{"formula": "CdCa₂O₃", "sg": "Immm", "xc": "r2SCAN", "minimum optical phonon frequency ω_min at the Γ point (imaginary modes negative) [cm⁻¹]": -192.7, "mean electronic dielectric constant ε∞": 4.353, "n_avg (long-wavelength limit, mean over directions)": 2.086}
{"formula": "A15 PtCr₃", "xc": "HSEsol", "mean atomic volume [Å3/atom]": 11.9, "lab value": "volume 13.03 Å³/atom (diffraction)"}
{"formula": "InAl4P5", "sg": "I-4m2", "xc": "PBEsol", "remark": "doubtful", "electron band mass [mₑ]": 0.37}
{"formula": "Y4N2Br3Cl3", "sg": "Cm", "xc": "r2SCAN+D3(BJ)-ATM", "electron band mass [mₑ]": 1.30}
{"formula": "InNa₂I₃", "sg": "Immm", "xc": "r2SCAN", "static dielectric constant": 13.2}
{"formula": "CoRuVSi₃", "sg": "R3m", "case": "biaxially strained by -2% in the (0001) plane", "xc": "r2SCAN", "remark": "without LO-TO splitting", "highest Γ-point phonon frequency [cm⁻¹]": 392}
{"formula": "GaCaN", "sg": "P4/nmm", "xc": "PET-OMAD-S (machine-learned potential)", "c44 [GPa]": 43.55, "VRH Poisson's ratio": 0.261, "longitudinal sound speed in the polycrystalline material [km s⁻¹]": 5.770, "aggregate shear-wave velocity VS [km s⁻¹]": 3.282, "Debye temperature from elastic constants [K]": 435.5}
{"formula": "zinc silicon nitride", "sg": "R-3m", "case": "+2.4% strain along the [0001] axis, no transverse cell relaxation", "xc": "PBEsol", "avg. NN distance rNN [angstrom]": 1.999, "distance from silicon to the closest atom in its first coordination shell [angstrom]": 1.922, "longest Si bond length in the first coordination shell [angstrom]": 1.922}
{"formula": "KLiSO4", "sg": "F-43m", "xc": "MACE-MPA-0 (machine-learned potential)", "remark": "without LO-TO splitting", "highest Γ-point phonon frequency [cm⁻¹]": 1082}
{"formula": "MgLiRbTe₂", "sg": "I-4m2", "xc": "optPBE-vdW", "mean atomic volume [Å3/atom]": 32.6}
{"formula": "ordered CaCdSi₀.₂₅Ge₀.₇₅", "sg": "I4mm", "xc": "PET-OMat-S (machine-learned potential)", "aggregate shear-wave velocity VS [km s⁻¹]": 2.377, "Debye temperature from elastic constants [K]": 271.8}
{"formula": "Cd2Mg2S3Se", "sg": "Pmm2", "xc": "r2SCAN", "remark": "doubtful", "direction-averaged hole mass mh (harmonic mean) [mₑ]": 0.568}
{"formula": "hafnium diselenide", "sg": "R-3m", "xc": "HSE06+D3", "mean atomic volume [Å3/atom]": 26.2}
{"formula": "VRbBr₆", "sg": "C2/m", "case": "same cell size and shape as RbVCl₆", "xc": "LDA", "mean density of states in a window of roughly ±0.2 eV centred on EF [states/eV per atom]": 0.312}
{"formula": "SnPtS₂Te₂", "sg": "P3m1", "xc": "optPBE-vdW", "bulk modulus [GPa]": 28}
{"formula": "Zn₂Au₂MgBa", "sg": "P-3m1", "xc": "r2SCAN+D3(BJ)", "mean density of states in a window of roughly ±0.2 eV centred on EF [states/eV per atom]": 0.498}
{"formula": "MoHfS₃Te", "sg": "P3m1", "case": "biaxially strained by +1.6% in the (0001) plane", "xc": "r2SCAN+rVV10", "mean density of states in a window of roughly ±0.2 eV centred on EF [states/eV per atom]": 0.322, "E(ε) − E(0) [meV atom⁻¹]": 7.210, "mean in-plane stress (negative in compression) [GPa]": 3.233}
{"formula": "Ga5PN3Sb", "sg": "Imm2", "xc": "PBEsol", "mean density of states in a window of roughly ±0.2 eV centred on EF [states/eV per atom]": 0.203}
{"formula": "ordered In₀.₂Ga₀.₂Al₀.₆N", "sg": "Imm2", "xc": "PBEsol", "bulk modulus [GPa]": 184}
{"formula": "AgBC₄P₂N₂", "sg": "Cmm2", "xc": "MS0", "direction-averaged hole mass mh (harmonic mean) [mₑ]": 1.835}
{"formula": "NiRhSc₂", "sg": "P4/mmm", "xc": "HSE06", "minimum optical phonon frequency ω_min at the Γ point (imaginary modes negative) [cm⁻¹]": 131.1}
{"formula": "Au₃V", "sg": "P4/mmm", "xc": "PBEsol", "remark": "not the ground state; doubtful", "mean density of states in a window of roughly ±0.2 eV centred on EF [states/eV per atom]": 0.845, "average Fermi velocity [10⁵ m/s]": 4.044, "polycrystalline shear modulus in the Voigt-Reuss-Hill approximation [GPa]": 45.35, "Hill Young's modulus EH [GPa]": 125.7, "c11 [GPa]": 241.1, "c12 [GPa]": 147.4}
{"formula": "Zn₂Cu₂Ca", "sg": "I4/mmm", "xc": "r2SCAN+SOC", "calculated band gap [eV]": 0.00}
{"formula": "B4 magnesium selenide", "case": "+2.25% strain along the [1-100] axis, no transverse cell relaxation", "xc": "PET-OMat-S+D3(BJ) (machine-learned potential)", "minimum optical phonon frequency ω_min at the Γ point (imaginary modes negative) [cm⁻¹]": 55.02}